First-principles data

barium aluminate (P6322) by vdW-DF2 -> calculated max. energy gap near E_F 3.864 eV, calculated HOMO-LUMO energy gap ΔE_HL 3.864 eV [experiment: BaAl2O4 (P63): band gap = 5.8 eV (approximate)]
Rb2Na2ThO4 (C2/m), Pb substituting for Na, 1 in 6 by mBEEF (remark: doubtful: it includes the strain energy of another functional's geometry) -> substitution energy E_sub 1.79 eV
Ni2SiO4 (Fd-3m) by BEEF-vdW -> calculated max. energy gap near E_F 1.105 eV, calculated HOMO-LUMO energy gap ΔE_HL 1.105 eV
GaInO3 II, gallium-site vanadium, substitution level 1/6 by PBEsol (remark: doubtful: the moment doesn't fit the electron count, so bands are partly filled on this k-mesh) -> calculated max. energy gap near E_F 1.677 eV, calculated HOMO-LUMO energy gap ΔE_HL 0.000 eV [experiment: undoped GaInO3 (β-Ga2O3 type, C2/m): band gap = 3.3 eV (approximate)]
(101) PtTe surface (P42/mmc), 10.2-Å-thick slab by HISS (remark: doubtful: it includes the strain energy of another functional's geometry) -> surface energy γ 0.67 J/m²
Mn4ZnGaC2 (P-6m2), neutral Mn-on-Ga antisite, 32-atom cell by r2SCAN -> mean outward relaxation of the nearest neighbours around the defect 0.022 Å, maximum host-atom displacement 0.050 Å
chalcopyrite CuBS2, copper-site zinc, Zn doping level: 25% by r2SCAN (remark: doubtful) -> unit-cell edge length c 9.026 Å
beta-tellurium trioxide by HSE12s -> calculated max. energy gap near E_F 3.121 eV, calculated HOMO-LUMO energy gap ΔE_HL 3.121 eV [experiment: band gap = 3.1 eV (reanalysis of a published diffuse reflectance spectrum)]
Au4Pd4PtBa3 (P2) by HSE06 -> heat of formation -0.66 eV per atom
Al3NiSr3Ge2 (P-62m) by HSE06 -> C33 114.5 GPa, C44 55.16 GPa, Voigt-Reuss-Hill Poisson ratio ν_VRH 0.227
NiFe2P (P1), iron-site osmium (next to 7 Fe, 3 Ni and 4 P), substitution level 1/16 by HSE06 (remark: doubtful: it includes the strain energy of another functional's geometry) -> substitution energy E_sub -0.20 eV
Ni5AgTe8 (I-4m2), neutral vacancy on the nickel sublattice (4-fold site), 28-atom supercell, referenced to the pure elements by MACE-MPA-0 (machine-learned potential) -> E_f 0.23 eV